First-principles data

CoAlO3 (R-3) | r2SCAN+U | volume 8.5 Å³/atom
Sm2Ru3Ge5 (Ibam) | DFT-r2SCAN | volume 17.9 Å³/atom; vs expt.: Sm2Ru3Ge5 (P4/mnc): volume 17.42 Å³/atom (298 K, diffraction)
InGaBr3 (P21/c) | r2SCAN+rVV10 | volume 32.3 Å³/atom
C13H12Cl2O6Zn (P-1) | r2SCAN+rVV10 | volume 10.6 Å³/atom